Calculated properties

[HSE06 with spin-orbit coupling] La2SbH3 [P-3m1]: calculated band gap = 1.07 eV
[revTPSS] orthorhombic CoFeP [#62]: volume = 10.4 Å3/atom
[G0W0 with spin-orbit coupling] orthorhombic AsBiMg2O6 [#63]: calculated band gap = 5.41 eV
[DFT-r2SCAN] La8OsV7O32 [P1], (-111) surface: surface energy σ = 0.54 J m⁻²
[DFT-r2SCAN] orthorhombic Cs2PbTe2 [#72]: total magnetic moment per atom = 0.00 μB/atom
[r²SCAN+rVV10] tetragonal ordered CdSe0.5S0.5 [#115]: shear modulus G = 15 GPa, modulus of elasticity in tension = 42 GPa
[r²SCAN+rVV10] orthorhombic IrLu3 [#62]: elongation of the crystal's equilibrium form = 1.01, flatness of the equilibrium crystal habit = 1.04, area fraction of the dominant facet family in the Wulff shape = 20 %, weighted surface energy of the Wulff shape = 1.47 J m⁻², formation energy at a particle size of 5 nm = -0.370 eV atom⁻¹, sphericity of the Wulff shape = 0.97
[DFT-r2SCAN] Ti3InC2 [P63/mmc]: bulk elastic modulus = 161 GPa
[DFT-r2SCAN] orthorhombic NbScSi [#62]: calculated band gap = 0.00 eV
[r²SCAN+rVV10] LiNbO3-type O3PbZn, (11-23)-oriented surface (remark: may be polar): surface energy σ = 1.44 J m⁻²
[r²SCAN+rVV10] beta-GaS [P63/mmc]: density ρ = 3.91 g cm⁻³, decomposition energy ΔEd (compound minus competing phases) = -92 meV/atom, cohesion energy = 3.83 eV atom⁻¹; vs experiment: density = 3.75 g/cm³ (hexagonal)
[DFT-r2SCAN] orthorhombic AsCuGeTe [#31]: density ρ = 5.78 g cm⁻³, decomposition energy ΔEd (compound minus competing phases) = 16 meV/atom, cohesion energy = 3.31 eV atom⁻¹, density of states at the Fermi level = 0.14 per eV per atom
[r²SCAN+rVV10] tetragonal CaCuO2 [#123]: shear modulus G = 78 GPa, modulus of elasticity in tension = 197 GPa
[DFT-r2SCAN] tetragonal Pt4Sb4Zr3 [#121], (103)-oriented surface: surface energy σ = 1.48 J m⁻²
[DFT-r2SCAN] cubic Mo3NPdPt [#198]: shear modulus G = 138 GPa, modulus of elasticity in tension = 360 GPa
[DFT-r2SCAN] triclinic O48RuSi15Zn16 [#1]: calculated band gap = 1.14 eV
[DD-r²SCANH with spin-orbit coupling] tetragonal Ba2S3 [#109]: calculated band gap = 3.15 eV
[DFT-r2SCAN] monoclinic AgC8V15 [#8]: volume = 11.0 Å3/atom
[DFT-r2SCAN] monoclinic Se8Zr5 [#8]: bulk elastic modulus = 37 GPa
[r²SCAN+rVV10] BaPd3Cu2 [P6/mmm]: formation enthalpy = -0.37 eV atom⁻¹
[r²SCAN+U] Li3CrV2O6 [C2/m]: bulk elastic modulus = 132 GPa
[r²SCAN+D4] Sc2O2S [P63/mmc]: volume = 13.4 Å3/atom; vs experiment: volume = 13.43 Å³/atom (diffraction)
[DFT-r2SCAN] monoclinic zinc metasilicate pyroxene: self-trapped hole level depth = 1.96 eV, EST (hole) = 0.601 eV
[DFT-PBEsol] monoclinic CHf4O [#14]: total magnetic moment per atom = 0.00 μB/atom
[r²SCAN+rVV10] trigonal F6LiPbRb [#163]: volume = 17.1 Å3/atom
[harmonic phonons (r²SCAN, with PBEsol+U's Born charges)] rhombohedral O16PdZn7 [#148]: r2SCAN frequency of the lowest optical mode at Γ (negative values denote imaginary frequencies) = 125 1/cm, highest optical phonon frequency at the Gamma point calculated with r2SCAN without LO/TO splitting = 872 1/cm, ω_min at cell-doubling q-points (r2SCAN, negative if imaginary) = 90 1/cm, r²SCAN minimum phonon frequency (negative if imaginary, otherwise set to 0) = 0 1/cm, max. phonon freq. (r2SCAN) = 872 1/cm, average phonon frequency ⟨ω⟩ calculated with r2SCAN = 354 1/cm
[r²SCAN+rVV10] hexagonal Mg2O8Sn3 [#186]: density ρ = 5.68 g cm⁻³, decomposition energy ΔEd (compound minus competing phases) = 70 meV/atom, cohesion energy = 5.05 eV atom⁻¹
[r²SCAN+rVV10] monoclinic CdIr3La6 [#11]: formation enthalpy = -0.60 eV atom⁻¹
[DFT-r2SCAN] PrAg3Te3 [R-3]: shear modulus G = 13 GPa, modulus of elasticity in tension = 35 GPa
[DFT-r2SCAN] tetragonal NbO4Rh [#109]: density ρ = 6.41 g cm⁻³, decomposition energy ΔEd (compound minus competing phases) = 12 meV/atom, cohesion energy = 5.92 eV atom⁻¹
[r²SCAN+rVV10] orthorhombic O8Si2V3 [#64]: formation enthalpy = -2.81 eV atom⁻¹
[DFT-r2SCAN] Pt2In2O7 [Fd-3m], (110) surface: surface energy σ = 2.28 J m⁻²